VO(AsO4) (P4/n) / r2SCAN+U / shear modulus of elasticity 38 GPa / elastic modulus 86 GPa
copper titanium tin oxide Cu2Ti2SnO8 (C2/m) / r2SCAN+U / average volume per atom 11.6 Å^3/atom
HfTa2ReOsB2 (Amm2) / DFT-r2SCAN / enthalpy of formation -0.71 eV/atom
Heusler Ru2TaGa / DFT-r2SCAN / shear modulus of elasticity 137 GPa / elastic modulus 350 GPa
Hf3CN (R-3) / Meep, on r2SCAN / wire-grid extinction ratio (ER) at λ = 193 nm 27.1 dB / WGP transmittance at 193 nm 28 %
silver mercury indium selenide AgHgInSe3 (C222_1), temperature: 600, bands: hse06, carriers: electrons, doping: 19 / phonons at Γ and the response to a field (r2SCAN+rVV10) / total (electronic + ionic) dielectric constant passed to AMSET 12.5 / effective PO phonon energy ħω_PO 12 meV
scandium cobalt germanide ScCoGe (P-62m) / DFT-r2SCAN (remark: the magnetic order is undecided) / net spin moment 0.12 μB/atom
niobium-germanium (Nb3Ge) (P4_2/n) / DFT-r2SCAN / average volume per atom 17.5 Å^3/atom; vs expt.: Nb3Ge (Pm-3n): volume 17.25 Å³/atom (diffraction)
Fe2Cr2As2O9 (Pbam) / r2SCAN+U / calculated density 4.54 g/cm^3 / E_compound − E_competing phases 1 meV per atom
lead zinc oxide Pb2ZnO3 (Cmc2_1) / r2SCAN with independent particles and HSE06's gap, at long wavelengths / IPA birefringence Δn(0) in the static limit 0.049 / independent-particle refractive index in the long-wavelength limit 2.12
CoPt (Pmma), (111) surface / DFT-r2SCAN / specific surface energy 2.02 J m⁻²
Ba3Bi4O12 (Im-3m) / r2SCAN, harmonic / r2SCAN-calculated lowest optical vibrational frequency at Γ (minus sign for imaginary modes) 40 cm^-1 / highest optical phonon frequency at the Gamma point calculated with r2SCAN without LO/TO splitting 526 cm^-1 / lowest cell-doubling phonon frequency (r2SCAN, negative if imaginary) 40 cm^-1 / r2SCAN most negative phonon frequency (0 if no imaginary modes) 0 cm^-1 / maximum phonon energy ħω_max (r²SCAN) 529 cm^-1 / ⟨ω_ph⟩ (r2SCAN) 240 cm^-1
actinium arsenide AcAs (Fm-3m), temperature: 300, bands: hse06, carriers: electrons, doping: 19 / AMSET without the carriers' screening of phonons (r2SCAN's bands fitted to HSE06's, with spin-orbit coupling) / electron mobility at 300 K (AMSET) 216 cm²/Vs / electron mobility μ_e at 300 K along the second-highest-mobility axis (AMSET) 216 cm²/Vs / POP share of the total electron scattering rate at 300 K (pure crystal) 98 % / polar optical phonon scattering rate of electrons in the pure crystal at 300 K 47.8 per ps / electron mobility at n = 10¹⁹ cm⁻³ and 300 K (AMSET) 175 cm²/Vs / AMSET n-type conductivity at 300 K for n = 10¹⁹ cm⁻³ 281 S/cm
lutetium molybdenum oxide Lu2MoO6 (C2/c) / r2SCAN+U / calculated density 8.21 g/cm^3 / E_compound − E_competing phases -33 meV per atom
Sr2CuTeO6 (I4/m) / r2SCAN+U / enthalpy of formation -2.12 eV/atom
strontium cyanamide (SrCN2) (C2/m) / r2SCANh / average volume per atom 16.4 Å^3/atom; vs expt.: SrCN2 (R-3m): volume 17.12 Å³/atom (293 K, diffraction)
InSbSi2Te6 (R3), temperature: 600, bands: hse06, carriers: holes, doping: 19 / strained cells' levels (r2SCAN, without spin-orbit coupling) / hole deformation potential Ξ_h 1.6 eV
zinc beryllium selenide Zn3BeSe4 (I-42m) / DFT-r2SCAN / compression modulus 69 GPa
InSiAsO6 (P2/m), temperature: 300, mass of: As, mass: 28.1 / Boltzmann equation in r2SCAN, with As's mass set to 28.1 / relative coherence contribution to the lattice thermal conductivity at 300 K (BTE, r2SCAN, one element's mass changed) 2.46 % / four-phonon scattering fraction for heat-carrying modes at 300 K from the Boltzmann transport equation with r2SCAN and an altered atomic mass for one element 3.2 % / mean free path above which phonons carry half of the heat at 300 K (Boltzmann transport equation, r²SCAN, altered mass for one element) 69.1 nm / a-axis lattice thermal conductivity κ_lat at 300 K with mass substitution on one element (r2SCAN, phonon BTE) 23.80 W/(m·K) / b-axis lattice thermal conductivity at 300 K (BTE, r2SCAN) with the atomic mass of one element changed 20.14 W/(m·K) / κ_L along c at 300 K (r2SCAN BTE, mass of one atomic species changed) 16.70 W/(m·K)
YZr2B6 (P6/mmm), spin-orbit: if heavy / DFT-r2SCAN / electrical resistivity due to phonon scattering at 300 K in the direction of highest conductivity (r²SCAN plus any spin-orbit coupling correction) 7.95 μΩ cm / resistivity anisotropy ρ_max/ρ_min (r2SCAN, with any spin-orbit correction) 2.39 / Ziman resistivity ρ_e-ph at T = 77 K (r²SCAN plus SOC correction, if any) 0.53 μΩ cm / r2SCAN phonon-limited temperature coefficient of resistivity α at 300 K with any correction for spin-orbit coupling 0.503 % per K / electron mean free time in the Drude model at 300 K 26.1 fs / plasma energy ħω_p (r2SCAN) 4.36 eV
SrAgCuSiTe4 (P3_1) / DFT-HSE06 / calculated band gap 1.69 eV
TaIr (Pmma), (111) surface / DFT-r2SCAN / vacuum work function 4.37 eV
SrLa2C6 (P21/c), temperature: 900, bands: hse06, carriers: electrons, doping: 19 / strained cells' stresses (r2SCAN) / P-wave modulus M as provided to AMSET 135 GPa
manganese tetraboride (MnB4) (Immm) / DFT-r2SCAN / net spin moment 0.00 μB/atom
CuAlSeS (I212121) / DFT-HSE06 / calculated band gap 2.63 eV
Cu3VTeS3 (R3m) / r2SCAN+rVV10 / enthalpy of formation -0.60 eV/atom
lithium tantalum telluride Li3TaTe4 (P-43m) / DD-RSH-CAM with spin-orbit coupling / calculated band gap 3.24 eV
intermetallic Fe7Ga12Al12 (Pm-3) / DFT-r2SCAN / largest local moment 0.64 μ_B / magnetization 0.00 T / ferromagnetic stabilization energy relative to the lowest competing magnetic order -2 meV per magnetic atom
lanthanum aluminum tin antimonide La6Al6Sn36Sb11 (P-3m1) / DFT-r2SCAN / compression modulus 47 GPa
Cs3SrSiS4I (P21/c) / DFT-r2SCAN / net spin moment 0.00 μB/atom
intermetallic NbMo2Ga (Fm-3m) / DFT-r2SCAN / calculated density 9.30 g/cm^3 / atomisation energy per atom 5.09 eV/atom / N(E_F) 0.897 per eV per atom
copper indium selenide CuIn7Se10 (P1) / DFT-r2SCAN / average volume per atom 30.0 Å^3/atom